Benchmark for Tl2Zr3OF12 (R-3m)

Volume
- calculated, r2SCAN: 14.35 Å³/atom
- lab: 14.28 Å³/atom (293 K, diffraction)